{"compound": "Sb₂SSeTe", "space_group": "Pm", "system": "two-dimensional structure, 2-layer slab", "method": "HSE06@PBE", "calculated electronic band gap [eV]": 0.69}
{"compound": "MgGeO₃", "space_group": "C2/m", "system": "(100)-oriented surface, thickness t = 11.6 Å", "method": "PBE", "calculated electronic band gap [eV]": 1.70, "experiment": "bulk MgGeO3 (Pbca): optical gap 5.68 eV (polycrystal, 295 K, diffuse reflectance)"}
{"compound": "gallium aluminum oxide (GaAlO₃)", "space_group": "R3c", "method": "RPBE+D3", "calculated electronic band gap [eV]": 3.58, "experiment": "GaAlO3 (alloy, R-3c): band gap 6.45 eV (film, XPS energy-loss onset)"}
{"compound": "monoclinic Ga₂O₃", "system": "(100)-oriented surface, thickness t = 6.0 Å", "method": "HSE06@PBE", "calculated electronic band gap [eV]": 3.97, "experiment": "bulk Ga2O3 (β, C2/m): optical gap 4.7 eV (single crystal, (100) face, UV transmission)"}
{"compound": "Ga₂NAs", "space_group": "R3m", "system": "(11-20)-oriented surface, thickness t = 3.6 Å", "method": "r2SCAN", "calculated electronic band gap [eV]": 2.43}
{"compound": "KO₃Br", "space_group": "R3m", "system": "(11-20)-oriented surface, thickness t = 9.1 Å", "method": "SCAN", "calculated electronic band gap [eV]": 4.62}
{"compound": "Hf3ZrO8", "space_group": "I-42m", "method": "r2SCAN", "calculated electronic band gap [eV]": 5.02}
{"compound": "stishovite (SiO₂)", "space_group": "P4₂/mnm", "system": "(110)-oriented surface, thickness t = 5.9 Å", "method": "PBE", "calculated electronic band gap [eV]": 4.12, "experiment": "bulk SiO2 (P42/mnm): optical gap 8.75 eV (single crystal, 290 K, optical absorption threshold)"}
{"compound": "Sn₃PtS₃Se₃Te₂", "space_group": "Pm", "method": "HSE06", "calculated electronic band gap [eV]": 0.00}
{"compound": "AuInTe2", "space_group": "R3m", "system": "(11-20) surface, 9.3 Å film", "method": "PBE", "calculated electronic band gap [eV]": 0.79}
{"compound": "Bi5SbTe9", "space_group": "Cm", "system": "sheet, 1 layer", "method": "rVV10", "calculated electronic band gap [eV]": 0.81}
{"compound": "rock salt RbH", "space_group": "Fm-3m", "method": "optB86b-vdW", "calculated electronic band gap [eV]": 2.89, "experiment": "optical gap 4.91 eV (at an unstated temperature, by optical transmission)"}
{"compound": "Nb₂CN", "space_group": "P3m1", "method": "PBE", "calculated electronic band gap [eV]": 0.00}
{"compound": "hafnium zirconium titanium selenide (HfZr₂TiSe₈)", "space_group": "P2/m", "system": "two-dimensional structure, 1-layer slab", "method": "rev-vdW-DF2", "remark": "doubtful: the gap is so narrow that the bands may be crossed or inverted", "calculated electronic band gap [eV]": 0.09}
{"compound": "tantalum oxide (Ta₂O₅)", "space_group": "Cmmm", "system": "(010)-oriented surface, thickness t = 13.0 Å", "method": "PBEsol", "calculated electronic band gap [eV]": 0.92, "experiment": "bulk Ta2O5 (phase not stated): band gap 3.9 eV"}
{"compound": "strontium zinc tungsten oxide (Sr₂ZnWO₆)", "space_group": "P2₁/c", "system": "(010)-oriented surface, thickness t = 11.2 Å", "method": "PBE", "calculated electronic band gap [eV]": 2.21}
{"compound": "zinc cadmium mercury telluride (Zn₂CdHg₃Te₆)", "space_group": "Cm", "method": "LDA", "calculated electronic band gap [eV]": 0.15}
{"compound": "HgZnTe2", "space_group": "R3m", "method": "RPBE", "remark": "doubtful: the gap is so narrow that the bands may be crossed or inverted", "calculated electronic band gap [eV]": 0.04}
{"compound": "gallium sulfide (GaS)", "space_group": "R-3m", "system": "two-dimensional structure, 1-layer slab", "method": "PBE0+D3(BJ)-ATM", "calculated electronic band gap [eV]": 4.21, "experiment": "GaS (3-layer polytype, R-3m): band gap 2.55 eV (film, room-temperature photoluminescence)"}
{"compound": "Ga3P2As", "space_group": "Imm2", "system": "(010) surface, 11.7 Å film", "method": "HSE06@PBE", "calculated electronic band gap [eV]": 1.53}
{"compound": "yttrium scandium aluminum nitride (Y₂Sc₃AlN₆)", "space_group": "C2/m", "method": "PBE", "calculated electronic band gap [eV]": 0.24}
{"compound": "Y₃In₃AlGaN₈", "space_group": "Cm", "method": "LDA", "calculated electronic band gap [eV]": 1.19}
{"compound": "rock-salt CsCl", "space_group": "Fm-3m", "system": "(110) surface, 7.5 Å film", "method": "HSE06+D3(BJ)", "calculated electronic band gap [eV]": 5.00, "experiment": "bulk CsCl (Pm-3m): band gap 8.0 eV"}
{"compound": "sodium lithium silver chloride (NaLiAg₂Cl₄)", "space_group": "Pmm2", "method": "PBE0@PBE", "calculated electronic band gap [eV]": 4.36}